Benchmark for Ta5As4 (I4/m)

Volume
- calculated, PBEsol: 18.04 Å³/atom
- calculated, PBE: 18.72 Å³/atom
- calculated, PET-OMat-S (machine-learned potential): 18.75 Å³/atom
- calculated, PET-OMAD-S (machine-learned potential): 18.11 Å³/atom
- calculated, r²SCAN: 18.52 Å³/atom
- calculated, r²SCAN+rVV10: 18.31 Å³/atom
- calculated, AM05: 18.05 Å³/atom
- expt.: 18.29 Å³/atom (diffraction)

Lattice constant c
- calculated, PBEsol: 3.39 Å
- calculated, PBE: 3.442 Å
- expt.: 3.43 Å (diffraction)

Lattice constant a
- calculated, PBEsol: 9.787 Å
- calculated, PBE: 9.901 Å
- expt.: 9.797 Å (diffraction)